ordered GaP0.4As0.6 in I-4m2, no. 119
functional: WC
computed VBM–CBM gap: 0.81 eV
lab value: GaP0.4As0.6 (alloy, F-43m): band gap = 1.91 eV (300 K)

V2In in I4/mmm, no. 139, -1.5% uniaxial strain along [001]
functional: TM
electronic density of states near the Fermi level (within about 0.2 eV): 0.736 states/eV per atom
mean Fermi speed: 3.316 10⁵ m/s

Li4Mg2ZnCdAs4 in I-42m
functional: HSE06
volume: 19.3 Å^3/atom

LuGa3Al2P6 in P3m1
functional: PBEsol
effective mass of electrons: 0.84 m_0

GaAl6BN8 in F-43m, no. 216
functional: r2SCAN
computed VBM–CBM gap: 3.83 eV

Ta10MoW in P-1
functional: HSE06
volume: 17.7 Å^3/atom

Ru2Co2Ni in P2/m, no. 10
functional: PBEsol
remark: without LO-TO splitting
ω_max(Γ): 281 cm⁻¹

Al3B2As5 in R3m, no. 160
functional: HSE06
volume: 19.1 Å^3/atom